compound & symmetry & measured & functional & remark & computed band gap [eV] \\
\hline
IrHgIn2 & P42/mnm & - & HSE06 & - & 0.00 \\
AlNaSi$_{2}$C$_{3}$ & No. 131 & - & HSE06 & - & 1.48 \\
SnBe$_{4}$SrO$_{7}$ & No. 216 & - & HSE06 & - & 6.02 \\
Cs2KNbF6 & I4/mmm & - & HSE06 & - & 2.20 \\
AlY$_{4}$N$_{3}$ & No. 194 & - & r2SCAN & - & 0.00 \\
AgBi$_{2}$TaO$_{10}$Te$_{2}$ & No. 2 & - & HSE06 & - & 3.41 \\
ordered Cs$_{0.5}$K$_{1.5}$SnCl$_{4}$ & No. 1 & - & HSE06 & - & 4.80 \\
TiSbTe & No. 129 & - & r2SCAN & - & 0.00 \\
Mg$_{2}$Sr$_{4}$Sb$_{2}$S$_{3}$ & No. 164 & - & r²SCAN+rVV10 & - & 1.18 \\
Sc$_{2}$O$_{3}$ & No. 60 & Sc2O3 (Ia-3): band gap = 6.0 eV (approximate) & HSE06 & - & 5.40 \\
C15 Pt$_{2}$Ca & - & - & r2SCAN & - & 0.00 \\
SiO$_{2}$ & No. 217 & SiO2 (phase not stated): band gap = 9.0 eV (indirect) & HSE06 & - & 7.50 \\
ordered Li$_{4}$Sr$_{1.5}$Ca$_{1.5}$Si$_{2}$N$_{6}$ & No. 3 & - & HSE06 & - & 3.44 \\
InMg$_{2}$LiTe$_{4}$ & No. 82 & - & HSE06+D3 & - & 2.56 \\
TaAgBa$_{2}$O$_{5}$ & No. 63 & - & HSE06 & - & 2.78 \\
Tb$_{4}$As$_{2}$Se$_{3}$ & No. 8 & - & HSE06 & 4f levels left out & 0.61 \\
LuNaCs$_{2}$H$_{6}$ & No. 225 & - & r2SCAN & - & 3.52 \\
B$_{3}$C$_{3}$N$_{2}$ & No. 187 & - & r2SCAN & - & 0.66 \\
Nb$_{2}$Cu$_{2}$TlRb$_{3}$O$_{2}$Te$_{6}$ & No. 4 & - & DD-r²SCANH with spin-orbit coupling & - & 2.31 \\
La$_{3}$BC$_{2}$N & No. 63 & - & PBEsol & - & 0.00 \\
V$_{4}$Ti$_{2}$Ge$_{3}$C$_{4}$ & No. 187 & - & r2SCAN & - & 0.00 \\
K$_{19}$BaOC$_{8}$N$_{16}$F$_{3}$ & No. 8 & - & HSE06 & - & 4.53 \\
MgCaSbCl & No. 166 & - & HSE06 & - & 2.10 \\
V$_{7}$Te$_{10}$ & No. 12 & - & r²SCAN+rVV10 & - & 0.00 \\
PoO$_{2}$ & No. 225 & - & HSE06 & - & 2.58 \\
Cu$_{8}$Mo$_{3}$O$_{20}$S & No. 6 & - & HSE06 & - & 3.22 \\
In$_{2}$Te$_{5}$ & No. 9 & - & HSE06+D3 & - & 1.42 \\
Mg2SnSiAs4 & I-4 & - & HSE06 & - & 1.89 \\
Cu3PO4 & P-3m1 & - & HSE06 & - & 1.97 \\
Ag$_{13}$Sb$_{12}$O$_{37}$ & No. 146 & - & HSE06 & - & 0.00 \\
IrSiTe & No. 14 & - & DD-r²SCANH with spin-orbit coupling & - & 1.40 \\
Al$_{2}$SiO$_{5}$ & No. 15 & Al2SiO5 (Pnma): band gap = 9.1 eV (single crystal, XPS valence edge plus core-level electron energy loss onset) & HSE06 & - & 8.00 \\